DFT results

When triclinic InGa2Al3N6 (P1) is calculated with r²SCAN, the mean atomic volume is 11.5 Å3/atom.
When monoclinic ZrSnS2Se2 (P2/m) is calculated with rev-vdW-DF2, the mean atomic volume is 24.8 Å3/atom.
When orthorhombic Hg3ZnS4 (Amm2) is calculated with Stillinger-Weber (force field), the mean atomic volume is 23.7 Å3/atom.
When cubic Zr3TiCo4Sb4 (P-43m) is calculated with GGA-PBEsol, the mean atomic volume is 17.8 Å3/atom.
We ran Stillinger-Weber (force field) on monoclinic ZnCdSeS (Pm) and found that its mean atomic volume is 23.7 Å3/atom.
We ran MACE-MPA-0 (machine-learned potential) on orthorhombic Li2AgAu5 (C222) and found that its mean atomic volume is 17.1 Å3/atom.
When monoclinic Mg3ZnSe3S (Cm) is calculated with GGA-PBE, the mean atomic volume is 25.1 Å3/atom.
We ran GGA-PBE on Al (Fm-3m) and found that its mean atomic volume is 16.5 Å3/atom. Experiment gives it a volume of 16.41 Å³/atom (diffraction).
We ran PET-OMat-S+D3(BJ) (machine-learned potential) on ZrTi3N4Cl4 (Cmm2) and found that its mean atomic volume is 17.2 Å3/atom.
We ran PET-MAD-S 1.6+D3(BJ) (machine-learned potential) on triclinic Cd3Br2Cl4 (P-1) and found that its mean atomic volume is 26.2 Å3/atom.
We ran GFN1-xTB (tight binding) on monoclinic NbVW2S7Se (Pm) and found that its mean atomic volume is 16.4 Å3/atom.
When monoclinic AlMo (P2/m) is calculated with SevenNet-0 (machine-learned potential), the mean atomic volume is 15.8 Å3/atom.